Computed values

Within r2SCAN, the strontium chromium nitride Sr3CrN4 (Pbca) is found to have a volume of 17.1 Å^3/atom. In experiments on Sr3CrN4 (Pbca), the volume is 17.02 Å³/atom (293 K, diffraction).